crystal & symmetry & system & functional & volume [Å³/atom] & experiment \\
\hline
orthorhombic Ca3S2Se & Immm, no. 71 & - & PBEsol & 23 & - \\
rhombohedral Ir2PtAl4 & R-3m, no. 166 & - & PBEsol & 15 & - \\
post-perovskite CaPtO3 & - & - & r²SCAN & 12 & volume 11.40 Å³/atom (diffraction) \\
BaCaAs2 & P-6m2 & -1% uniaxial strain along [1-100] & r²SCAN & 31 & - \\